PET-OMAD-S (machine-learned potential) gives GeSi (P3m1, trigonal) (remark: without LO-TO splitting) a highest zone-center phonon frequency of 460 cm⁻¹. When Si0.5Ge0.5 (diamond-type random alloy, Fd-3m) is measured, the highest zone-centre phonon is 490 cm⁻¹ (film, 300 K, Raman scattering). EAM (force field) gives D022 TiAl3 (I4/mmm) (+1.6% uniaxial strain along [001], other dimensions held) (remark: doubtful: it relaxed to a cell whose proportions differ from the given one's by over 8%; without LO-TO splitting) a highest zone-center phonon frequency of 368 cm⁻¹. GGA-PBEsol predicts that CoGeSi (F-43m, cubic) (remark: without LO-TO splitting) has a highest zone-center phonon frequency of 298 cm⁻¹. PET-OMat-S (machine-learned potential) gives NaN3 (R-3m) (at 3 GPa) (remark: without LO-TO splitting) a highest zone-center phonon frequency of 2283 cm⁻¹. GGA-PBEsol gives AlN2Sc (P3m1, trigonal) (remark: without LO-TO splitting) a highest zone-center phonon frequency of 745 cm⁻¹. PET-OMAD-S (machine-learned potential) predicts that HfAg2In (Fm-3m) (remark: without LO-TO splitting) has a highest zone-center phonon frequency of 141 cm⁻¹. r²SCAN predicts that CGeMo2 (P-6m2, hexagonal) (remark: without LO-TO splitting) has a highest zone-center phonon frequency of 569 cm⁻¹. GGA-PBE gives zinc germanium nitride (R-3m, rhombohedral) (under biaxial strain of -2.4% in the (0001) plane) (remark: without LO-TO splitting) a highest zone-center phonon frequency of 628 cm⁻¹. When unstrained ZnGeN2 (Pna21) is measured, the highest zone-centre phonon is 785.9 cm⁻¹ (single crystal, polarized micro-Raman). GGA-PBEsol predicts that NaCl-type strontium sulfide (+2.4% axial strain in the [111] direction) (remark: without LO-TO splitting) has a highest zone-center phonon frequency of 183 cm⁻¹. In experiments on unstrained SrS (NaCl type, Fm-3m), the zone-centre TO phonon is 194 cm⁻¹. PET-OMAD-S (machine-learned potential) predicts that CdS2TeZn2 (P3m1, trigonal) (remark: without LO-TO splitting) has a highest zone-center phonon frequency of 316 cm⁻¹. GGA-PBE gives F3Mg3N (Pm-3m, cubic) (under biaxial strain of -1.2% in the (111) plane) (remark: without LO-TO splitting) a highest zone-center phonon frequency of 581 cm⁻¹. GGA-PBEsol gives wurtzite cadmium selenide (at 3 GPa) (remark: without LO-TO splitting) a highest zone-center phonon frequency of 201 cm⁻¹. PET-OMat-S (machine-learned potential) predicts that AgAlRuTi (I-4m2, tetragonal) (remark: without LO-TO splitting) has a highest zone-center phonon frequency of 305 cm⁻¹. GGA-PBEsol gives alpha′-Ag3In (Pm-3m, cubic) (at 5 GPa) (remark: without LO-TO splitting) a highest zone-center phonon frequency of 176 cm⁻¹. Buckingham (force field) predicts that anatase (titanium dioxide) (at 1.5 GPa) (remark: without LO-TO splitting) has a highest zone-center phonon frequency of 837 cm⁻¹. In experiments on TiO2 (anatase, I41/amd) at ambient pressure, the highest zone-centre phonon is 639 cm⁻¹ (powder, Raman). GGA-PBEsol gives zinc-blende InP (F-43m) (-0.75% biaxial strain in the (001) plane) (remark: without LO-TO splitting) a highest zone-center phonon frequency of 300 cm⁻¹. In the lab, unstrained InP (zincblende, F-43m) shows a highest zone-centre phonon of 308.2 cm⁻¹ (4.2 K, quoted from earlier work). DFT-LDA gives half-Heusler AlLiSi (under biaxial strain of +2% in the (110) plane) (remark: without LO-TO splitting) a highest zone-center phonon frequency of 377 cm⁻¹. GGA-PBEsol gives 3C-silicon carbide (-2% axial strain in the [110] direction) (remark: without LO-TO splitting) a highest zone-center phonon frequency of 807 cm⁻¹. Experiment gives unstrained SiC (3C (zinc blende), F-43m) a highest zone-centre phonon of 797.5 cm⁻¹ (292 K, FTIR reflectance). GGA-PBEsol predicts that dolomite C2CaMgO6 (R-3, rhombohedral) (at 9 GPa) (remark: without LO-TO splitting) has a highest zone-center phonon frequency of 1488 cm⁻¹. In experiments on C2CaMgO6 (R-3) at ambient pressure, the highest zone-centre phonon is 1441 cm⁻¹ (295 K, Raman). GGA-PBEsol gives cristobalite-type boron arsenate (at 10 GPa) (remark: without LO-TO splitting) a highest zone-center phonon frequency of 966 cm⁻¹. GGA-PBE predicts that rock-salt NaF (Fm-3m) (remark: without LO-TO splitting) has a highest zone-center phonon frequency of 226 cm⁻¹. Experiment gives it a highest zone-centre phonon of 250.5 cm⁻¹. GGA-PBEsol predicts that IrPdSi2 (P4/mmm, tetragonal) (remark: without LO-TO splitting) has a highest zone-center phonon frequency of 372 cm⁻¹. PET-OMat-S (machine-learned potential) predicts that CuPt (P-6m2, hexagonal) (remark: without LO-TO splitting) has a highest zone-center phonon frequency of 229 cm⁻¹. PET-OMAD-S (machine-learned potential) gives alpha-NiS (P63/mmc) (remark: without LO-TO splitting) a highest zone-center phonon frequency of 285 cm⁻¹. Experimentally, NiS (R3m) has a highest zone-centre phonon of 370 cm⁻¹ (Raman). EAM (force field) gives Al2AuCo (Fm-3m, cubic) (remark: without LO-TO splitting) a highest zone-center phonon frequency of 224 cm⁻¹. EAM (force field) predicts that B2 cobalt aluminide (at 9 GPa) (remark: without LO-TO splitting) has a highest zone-center phonon frequency of 418 cm⁻¹. r²SCAN gives Cs2TeI6 (Fm-3m) (at 1 GPa) (remark: without LO-TO splitting) a highest zone-center phonon frequency of 163 cm⁻¹. SevenNet-l3i5 (machine-learned potential) gives Mg2Si (Fm-3m) (-0.75% biaxial strain in the (001) plane) (remark: without LO-TO splitting) a highest zone-center phonon frequency of 203 cm⁻¹. When unstrained Mg2Si (Fm-3m) is measured, the highest zone-centre phonon is 266.9 cm⁻¹ (300 K, infrared-active TO mode). GGA-PBEsol predicts that α-LiAlO2 (R-3m) (remark: without LO-TO splitting) has a highest zone-center phonon frequency of 714 cm⁻¹. GGA-PBEsol gives STeW (F-43m, cubic) (remark: without LO-TO splitting) a highest zone-center phonon frequency of 419 cm⁻¹. GGA-PBEsol predicts that B2 IrAl (Pm-3m) (remark: without LO-TO splitting) has a highest zone-center phonon frequency of 292 cm⁻¹. GGA-PBEsol predicts that HfSiC2 (P-4m2) (remark: without LO-TO splitting) has a highest zone-center phonon frequency of 744 cm⁻¹.